Computed values

- tetragonal LaReO$_{4}$(SO$_{4}$) (I$\bar{4}$m2): DFT-r2SCAN magnetic moment 0.00 μB per atom
- LuMgIn (P-62m): DFT-r2SCAN V/N 24.1 Å³/atom
- NaZn13-type LaCu$_{13}$: r2SCAN+rVV10 magnetic moment 0.00 μB per atom
- patrónite (vanadium tetrasulphide): r2SCAN+D4 mean Li half-cell voltage on discharge to 0.05 V 1.86 V, specific capacity for lithium down to 0.05 V 1197 mAh/g, volume expansion on discharge to 0.05 V vs. Li metal 84 %
- EuB2O3F2 (Pmn21): DFT-r2SCAN (remark: the magnetic order is undecided) magnetic moment 0.88 μB per atom
- monoclinic lithium manganese(II) phosphate (Pc), element: Li: r2SCAN+U average lithium binding energy E$_{b}$ 4.19 eV/atom, V$_{avg}$ for 100% Li extraction 4.19 V, Li-induced volumetric strain with respect to the empty framework 15.2 %, energy above the convex hull of competing phases for the host emptied of all lithium 105 meV atom⁻¹, energy relative to competing phases after complete removal of lithium 105 meV atom⁻¹
- rhombohedral Pb$_{6}$MgGe$_{7}$O$_{21}$ (R$\bar{3}$): r2SCAN+rVV10 magnetic moment 0.00 μB per atom
- rhombohedral MgW$_{3}$H$_{5}$ (R3m): DFT-r2SCAN density ρ 12.52 g/cm³, formation energy with respect to competing phases 181 meV atom⁻¹, cohesive energy (E$_{coh}$) 4.05 eV/atom, density of states at the Fermi energy 0.33 per eV per atom
- HfS2 (P-3m1): DFT-PBE V/N 26.4 Å³/atom
- monoclinic Sc$_{4}$FeCoSi$_{4}$ (Cm): DFT-r2SCAN largest atomic magnetic moment 1.86 μ_B, saturation magnetization 0.00 T, magnitude of the spin polarization at the Fermi level 0.0 %, E(lowest non-FM order) − E(FM) -13.8 meV per magnetic atom
- tetragonal Rb$_{3}$FeF$_{5}$ (P4/mmm): r2SCAN+U magnetic moment 0.00 μB per atom
- rhombohedral LaAlF$_{6}$ (R$\bar{3}$m): r2SCAN0 theoretical energy band gap 10.25 eV
- orthorhombic lead(II) metasilicate (Pnma): DFT-PBE formation energy per atom -2.14 eV/atom [expt.: PbSiO3 (phase not stated): formation enthalpy = -1145.7 kJ/mol (298 K)]
- triclinic MnReO$_{4}$ (P$\bar{1}$): r2SCAN+U formation energy per atom -1.93 eV/atom
- monoclinic dipotassium hexaiodorhenate (P2$_{1}$/c): DFT-r2SCAN theoretical minimum direct band gap 1.69 eV
- orthorhombic divanadium pentoxide (Fdd2): DFT-r2SCAN V/N 19.3 Å³/atom [expt.: V2O5 (Pmmn): volume = 12.65 Å³/atom (diffraction)]
- orthorhombic LaAcSeS$_{2}$ (Pnma): r2SCAN+D4 formation energy per atom -2.51 eV/atom
- Ba2PbO4 (P42/ncm): DFT-r2SCAN V/N 17.8 Å³/atom [expt.: Ba2PbO4 (I4/mmm): volume = 17.44 Å³/atom (diffraction)]
- InTeF7 (P-1): r2SCAN+rVV10 V/N 16.6 Å³/atom
- Y4Rh9Si5 (R-3m): DFT-r2SCAN formation energy per atom -1.08 eV/atom
- orthorhombic Y$_{2}$Pt$_{3}$Be$_{2}$ (Pbam): DFT-r2SCAN magnetic moment 0.00 μB per atom
- triclinic BaPtF$_{5}$ (P$\bar{1}$): DFT-HSE06 theoretical minimum direct band gap 3.26 eV
- Mn7Br13 (P1): r2SCAN+U+rVV10 density ρ 4.37 g/cm³, formation energy with respect to competing phases 110 meV atom⁻¹
- tetragonal CdMnO$_{2}$ (P4/mmm), double counting: following, kelvin: 600: PBEsol+DMFT at 600 K magnetic-ion PDOS normalized to the total DOS at the poorer DMFT gap edge (0 when the gap is absent or determined by a wide band) 0.0 %